Ba2SrTi3O9 (space group Cm), Ca substituting for Ba, 1 in 4 | DD-RSH-CAM | computed widest gap near the Fermi level 4.371 eV | computed gap between filled and empty levels 4.371 eV
Zn7S6Se (space group Imm2, orthorhombic) | PBEsol+D3(BJ) | computed widest gap near the Fermi level 1.720 eV | computed gap between filled and empty levels 1.720 eV
Pb3TiO5 (space group P21, monoclinic) | r²SCAN+rVV10 | computed widest gap near the Fermi level 2.984 eV | computed gap between filled and empty levels 2.984 eV
ilmenite-type MgGeO3 (space group R-3), S substituting for O, 16.7% S | r²SCAN | computed widest gap near the Fermi level 3.700 eV | computed gap between filled and empty levels 3.700 eV; vs lab value: undoped MgGeO3 (Pbca): optical gap = 5.68 eV (polycrystal, 295 K, diffuse reflectance)
Sn2BiSbSe5 (space group Cm, monoclinic), neutral vacant Se site (site 4 of 5), 36-atom cell | HSEsol (remark: doubtful) | computed widest gap near the Fermi level 0.255 eV | computed gap between filled and empty levels 0.255 eV
AgRhGeS4 (space group Imma, orthorhombic) | HSE06 | computed widest gap near the Fermi level 1.568 eV | computed gap between filled and empty levels 1.568 eV
Bi5SbTe9 (space group P3m1, trigonal) | DSH+SOC (remark: doubtful: the k-points may have missed a band edge, or a crossing of bands) | computed widest gap near the Fermi level 0.318 eV | computed gap between filled and empty levels 0.318 eV
Ga7AlN5P3 (space group Pm, monoclinic), As dopant on a N site (site 1 of 5), 1 in 10 | HSE06 | computed widest gap near the Fermi level 0.256 eV | computed gap between filled and empty levels 0.256 eV
BaB2SiSe6 (space group P1, triclinic), neutral vacant Se site (site 1 of 6), 30-atom cell | HSE06 | computed widest gap near the Fermi level 2.160 eV | computed gap between filled and empty levels 2.160 eV
BaAgSbSe3 (space group P21/m, monoclinic), Mg dopant on a Sb site, 1 in 4 | HSE06 | computed widest gap near the Fermi level 1.580 eV | computed gap between filled and empty levels 0.000 eV
Ba2LaTaO6 (space group R-3, rhombohedral), Pd dopant on a Ta site, 1 in 4 | HISS | computed widest gap near the Fermi level 2.827 eV | net spin moment of the cell 1 μB | largest spin moment on one atom 0.448 μB
MgCd2Zn2Se5 (space group R3m), neutral Se interstitial, 40-atom cell | PBEsol | computed widest gap near the Fermi level 0.897 eV | computed gap between filled and empty levels 0.897 eV